DFT results

| crystal | space group | system | functional | remark | result | experiment |
|---|---|---|---|---|---|---|
| CaZn3SeTe3 | R3m, #160 | ε_biax = +1.6% in the (0001) plane | HSEsol | - | calculated band gap 2.02 eV | - |
| RhPdZnAl | P4mm | +3% uniaxial strain along [110] | DFT (r2SCAN) | - | lattice constant a 3.063 Å; lattice constant c 5.876 Å; density 9.090 g/cm³; mean distance to the nearest neighbour 2.568 Å; shortest distance from Pd to its first shell of neighbours 2.614 Å; longest distance from Pd to its first shell of neighbours 3.063 Å | - |
| Sr2GaPO6 | Fm-3m, #225 | - | DFT-PBEsol | - | mean electron mass 0.24 electron masses | - |
| LiZn2ScSe4 | I-42m, #121 | in the unit cell of LiZn2GaSe4 | MACE-MPA-0 (machine-learned potential) | without LO-TO splitting | top optical phonon 367 cm⁻¹ | - |
| Ga2Al2AsBi3 | P3m1 | - | DFT (r2SCAN) | - | density 6.241 g/cm³; mean distance to the nearest neighbour 2.639 Å; lattice constant a 4.366 Å; lattice constant c 14.43 Å; mean distance from the Bi site to its 4 nearest neighbours 2.721 Å | - |
| Ga3AlPSb3 | Amm2 | - | DFT (r2SCAN) | - | energy of formation -0.25 eV per atom | - |
| ScFeB2O6 | R-3, #148 | - | mTASK | not the ground state | net moment 0.50 μB per atom | - |
| InMg5 | P4/mmm, #123 | - | hybrid DFT (HSE06) | without LO-TO splitting | top optical phonon 235 cm⁻¹ | - |
| ScIrGa2 | Cmcm, #63 | external pressure of 4.5 GPa | optB88-vdW | - | density of states within about 0.2 eV of the Fermi level 0.602 states/eV per atom | - |
| PtS | P42/mmc | -1.5% uniaxial strain along [100], other dimensions held | PBEsol0+SOC | - | energy relative to the unstrained cell 3.003 meV/atom; uniaxial stress, positive in tension -3.566 GPa | - |
| Na4AuIBrCl | P2/m, #10 | ε_[001] = -1.6%, uniaxial | MACE-MPA-0 (machine-learned potential) | - | volume 28.4 Å³ per atom | - |
| ordered Hg0.5Mg0.5Se | Cm, #8 | external pressure of 4 GPa | mBJ | - | calculated smallest direct gap 1.739 eV | - |
| MgAuIn | F-43m | - | DFT (r2SCAN) | - | density of states within about 0.2 eV of the Fermi level 0.378 states/eV per atom; mean Fermi velocity 11.15 10⁵ m/s; Drude plasma energy (mean over directions) 7.599 eV; resistivity times mean free path, ρλ (mean over directions) 10.05 10⁻¹⁶ Ω m² | - |
| Al2NP | P3m1 | +1.6% biaxial strain in the (11-20) plane | DFT (r2SCAN) | - | strain normal to the (11-20) plane -0.957 % | - |
| V2O | P-3m1 | - | DFT (r2SCAN) | - | lowest optical phonon at the zone centre (negative if imaginary) 79.99 cm⁻¹ | - |
| GeGaAsSe | P3m1, #156 | - | r2SCANh | - | calculated band gap 1.24 eV | - |
| CsHg2GaSe4 | I222, #23 | - | DFT (r2SCAN) | - | lattice constant a 6.698 Å; lattice constant b 8.482 Å; lattice constant c 9.307 Å; density 5.776 g/cm³; mean distance to the nearest neighbour 2.602 Å; mean distance from Hg to its 2 nearest neighbours 2.479 Å | - |
| Y2S3 | P-3m1, #164 | - | rVV10 | - | volume 23.8 Å³ per atom | Y2S3 (P21/m): volume 23.57 Å³/atom (293 K, diffraction) |
| CsCuClI | Cmcm | - | DFT (r2SCAN) | - | mean electronic relative permittivity 3.646; long-wavelength refractive index (mean over directions) 1.909 | - |
| AgRhO2 | P6_3/mmc, #194 | - | r2SCAN+rVV10 | - | calculated band gap 0.83 eV | AgRhO2 (R-3m): optical gap 1.7 eV (the onset of absorption, at an unstated temperature, by diffuse reflectance, on a powder in KBr) |
| ordered Ta1.5Nb0.5V3Al | R3m, #160 | - | DFT (r2SCAN) | - | density of states within about 0.4 eV of the Fermi level 1.035 states/eV per atom; highest zone-centre vibration of the computed cell 463.5 cm⁻¹; energy of mixing from Nb2V3Al and Ta2V3Al in the R-3m structure 0.315 meV/atom | - |
| NbMoSe3Te | P3m1 | - | optB88-vdW | - | lowest optical phonon at the zone centre (negative if imaginary) 19.54 cm⁻¹ | - |
| CsLiS | P4/nmm | - | DFT-PBEsol | - | elastic constant C33 26.05 GPa; elastic constant C44 15.03 GPa; Poisson's ratio (Hill average) 0.223; longitudinal speed of sound in a polycrystal 3.343 km/s; transverse speed of sound in a polycrystal 1.995 km/s; elastic Debye temperature 225.1 K | - |
| ScAgO2 | P6_3/mmc, #194 | ε_biax = -0.5% in the (0001) plane | DFT-PBEsol | without LO-TO splitting | top optical phonon 674 cm⁻¹ | - |
| SrCa2LiN | P4/mmm, #123 | - | DFT-PBEsol | - | elastic constant C33 66.58 GPa; elastic constant C44 21.99 GPa; Drude plasma energy (mean over directions) 3.286 eV; Drude plasma energy (in the basal plane) 3.227 eV; Drude plasma energy (along c) 3.402 eV; resistivity times mean free path, ρλ (mean over directions) 17.77 10⁻¹⁶ Ω m² | - |
| Ge3Si5 | R3m | - | hybrid DFT (HSE06) | - | calculated band gap 1.06 eV | - |
| Ba6S5Te | C2/m, #12 | - | DFT-PBEsol | - | volume 33.3 Å³ per atom | - |
| Sb2Al2N3P | P3m1 | - | DFT (LDA) | - | density of states within about 0.2 eV of the Fermi level 0.334 states/eV per atom | - |
| Na2LiInCl6 | R3, #146 | - | DFT-PBEsol | - | shear modulus (Hill average) 8.16 GPa; Young's modulus (Hill average) 20.72 GPa; elastic constant C11 35.02 GPa; elastic constant C12 12.27 GPa; elastic constant C13 6.58 GPa; elastic constant C33 20.63 GPa | - |
| WSCl4 | P-1, #2 | external pressure of 2 GPa | HSE06+D3(BJ) | without LO-TO splitting | top optical phonon 597 cm⁻¹ | - |
| CrPt2Ni2 | C2/m, #12 | - | DFT (LDA) | not the ground state; doubtful: it includes the strain energy of another functional's geometry | energy of formation -0.05 eV per atom | - |
| Ta2Pd | Fmmm, #69 | - | DFT-PBEsol | - | lowest optical phonon at the zone centre (negative if imaginary) 86.42 cm⁻¹; electron-phonon coupling constant λ 0.514; electrons' mean free path at 300 K 5.592 nm | - |